DFT results

Calculations on monoclinic calcium tin lead selenide (Ca3Sn2PbSe6) (C2/m) with GGA-PBEsol yield a mean atomic volume of 26.3 Å3/atom. Calculations on rhombohedral indium gallium aluminum antimonide (In2Ga3Al2Sb7) (R3m) with r²SCAN yield a mean atomic volume of 30.8 Å3/atom. Calculations on tetragonal zirconium palladium antimonide (Zr2PdSb3) (P-4m2) ((001) in-plane biaxial strain of -1.5%) with PET-OMat-S (machine-learned potential) yield a mean atomic volume of 22.3 Å3/atom. With vdW-DF3-opt2, we obtain for tetragonal Nb-W compound Nb4W (I4/m) ((001) in-plane biaxial strain of +1.5%) a mean atomic volume of 17.5 Å3/atom. Calculations on TiAg3 (P63/mmc) (-2% biaxial strain in the (0001) plane) with MACE-MPA-0 (machine-learned potential) yield a mean atomic volume of 17.0 Å3/atom. With GGA-PBEsol, we obtain for delafossite CuInO2 (R-3m) (-1.5% [11-20] uniaxial strain) a mean atomic volume of 13.5 Å3/atom. Experimentally, unstrained CuInO2 (R-3m) has a volume of 13.60 Å³/atom (diffraction). Calculations on ScAlSi (Cmcm) with rSCAN yield a mean atomic volume of 17.1 Å3/atom. Calculations on cubic beryllium zinc telluride (BeZn3Te4) (P-43m) with r²SCAN yield a mean atomic volume of 27.0 Å3/atom. With r²SCAN, we obtain for orthorhombic SiO2 (Ibam) (-1.2% [100] uniaxial strain) a mean atomic volume of 12.8 Å3/atom. As measured, unstrained SiO2 (P3121) has a volume of 12.56 Å³/atom (diffraction). With HSE, we obtain for rhombohedral ordered Ca2NBr0.5I0.5 (R-3m) a mean atomic volume of 21.7 Å3/atom. Calculations on monoclinic Cu2ZnSnS2TeSe (Cm) with GGA-PBEsol yield a mean atomic volume of 22.2 Å3/atom. With r²SCAN, we obtain for tetragonal Ti-Nb compound TiNb7 (P4/mmm) a mean atomic volume of 17.9 Å3/atom. Calculations on trigonal Mo-Pt-Au compound MoPt2Au2 (P-3m1) (+1% [1-100] uniaxial strain) with r²SCAN yield a mean atomic volume of 16.3 Å3/atom. With GGA-PBEsol, we obtain for Ga3Al2AsSb4 (R3m) (-1.6% uniaxial strain along [0001]) a mean atomic volume of 27.4 Å3/atom. Calculations on tetragonal calcium iron sulfide (CaFe2S4) (I4/m) with r²SCAN yield a mean atomic volume of 22.3 Å3/atom. With LDA, we obtain for CaGa2O4 (Cmcm) a mean atomic volume of 10.2 Å3/atom. When CaGa2O4 (P21/c) is measured, the volume is 13.29 Å³/atom (diffraction). Calculations on monoclinic CsKWO2F4 (Cm) with GGA-PBEsol yield a mean atomic volume of 18.1 Å3/atom. Calculations on hexagonal molybdenum nitride (MoN2) (P63/mmc) (+1.6% [1-100] uniaxial strain) with r²SCAN yield a mean atomic volume of 9.6 Å3/atom. With GGA-PBEsol, we obtain for cubic ordered Mg0.75Hg0.25S (P-43m) (-1.5% [001] uniaxial strain) a mean atomic volume of 23.1 Å3/atom. Calculations on monoclinic Ca-Ni-Zn-Al compound CaNi3ZnAl (P2/m) with r²SCAN yield a mean atomic volume of 14.7 Å3/atom. Calculations on cubic cesium platinum fluoride (Cs2PtF6) (Fm-3m) with PET-MAD-S 1.6 (machine-learned potential) yield a mean atomic volume of 20.4 Å3/atom. Calculations on rhombohedral ordered Cd0.2Zn0.8Se0.8Te0.2 (R3m) (at p = 1.5 GPa) with HSE yield a mean atomic volume of 24.7 Å3/atom. Calculations on monoclinic Y3Tl3S3TeSe2 (Cm) with r²SCAN yield a mean atomic volume of 28.7 Å3/atom. Calculations on tetragonal Hf-Mo-In compound Hf2MoIn (P4/mmm) with optB86b-vdW yield a mean atomic volume of 19.7 Å3/atom. Calculations on orthorhombic ordered SrS0.25Se0.75 (Pmmm) with GGA-PBEsol yield a mean atomic volume of 29.0 Å3/atom. With HSE, we obtain for Ga5Al2P3Sb4 (R3m) a mean atomic volume of 25.2 Å3/atom. Calculations on ramsdellite TiO2 (Pnma) with GFN1-xTB (tight binding) yield a mean atomic volume of 9.8 Å3/atom. As measured, it has a volume of 11.43 Å³/atom (diffraction). Calculations on Ti5VNiPd (Pmm2) (+4.5% biaxial strain in the (100) plane) with PET-OMat-S (machine-learned potential) yield a mean atomic volume of 16.0 Å3/atom. With PET-MAD-S 1.6 (machine-learned potential), we obtain for monoclinic lanthanum selenide (La2Se3) (C2/c) a mean atomic volume of 34.5 Å3/atom. Calculations on monoclinic cesium rubidium indium chloride (CsRb2InCl4) (P2/m) with SCAN+rVV10 yield a mean atomic volume of 35.8 Å3/atom. Calculations on Sn3Ge3Si4 (R3m) with N12 yield a mean atomic volume of 24.5 Å3/atom. With r²SCAN, we obtain for SnTaGe2 (P3m1) a mean atomic volume of 23.7 Å3/atom.